Simulation summary

EAM (force field) gives Al<sub>2</sub>Mo<sub>3</sub>W<sub>2</sub> (R-3m) a V/N of 16.3 A^3/atom. PET-OMat-S (machine-learned potential) predicts that Ta2NbMo3 (P4/mmm) has a V/N of 16.9 A^3/atom. r2SCAN gives double perovskite Ca<sub>2</sub>AlNbO<sub>6</sub> a V/N of 11.1 A^3/atom. r2SCAN gives Zn<sub>2</sub>In<sub>2</sub>O<sub>5</sub> (R3m) a V/N of 12.9 A^3/atom. HSE06 gives Na<sub>2</sub>LaSbTe<sub>3</sub>S (Pm) a V/N of 31.4 A^3/atom. r2SCAN predicts that Ir<sub>2</sub>Pt (Cmcm) has a V/N of 14.6 A^3/atom. r2SCAN predicts that BeMg<sub>2</sub>Te<sub>2</sub>Se (Cm) has a V/N of 27.6 A^3/atom. MACE-MPA-0+D3(BJ) (machine-learned potential) gives Rb<sub>6</sub>Tl<sub>3</sub>As<sub>2</sub>P (C2) a V/N of 37.4 A^3/atom. SevenNet-l3i5 (machine-learned potential) gives Ba<sub>2</sub>SO (Pnnm) a V/N of 28.1 A^3/atom. SevenNet-0 (machine-learned potential) predicts that Ta<sub>2</sub>MnCuPt<sub>12</sub> (I4/mmm) has a V/N of 15.5 A^3/atom. PBEsol gives B2 Mo<sub>0.5</sub>W<sub>0.5</sub> a V/N of 15.5 A^3/atom. GFN1-xTB (tight binding) gives ordered Ga<sub>0.25</sub>Al<sub>0.75</sub>P<sub>0.75</sub>Sb<sub>0.25</sub> (Cm) a V/N of 22.5 A^3/atom. HSE06 predicts that Mg<sub>4</sub>Pt<sub>2</sub>PdZn (C2/m) has a V/N of 16.0 A^3/atom. HSE06 gives SiGeC2 (Cm) a V/N of 11.0 A^3/atom. PET-MAD-S 1.6 (machine-learned potential) predicts that Pd<sub>2</sub>CuIn (P3m1) has a V/N of 15.9 A^3/atom. HSE06 predicts that LaSi (P2<sub>1</sub>/m) has a V/N of 25.7 A^3/atom. Experiment gives LaSi (Pnma) a volume of 25.16 Å³/atom (diffraction).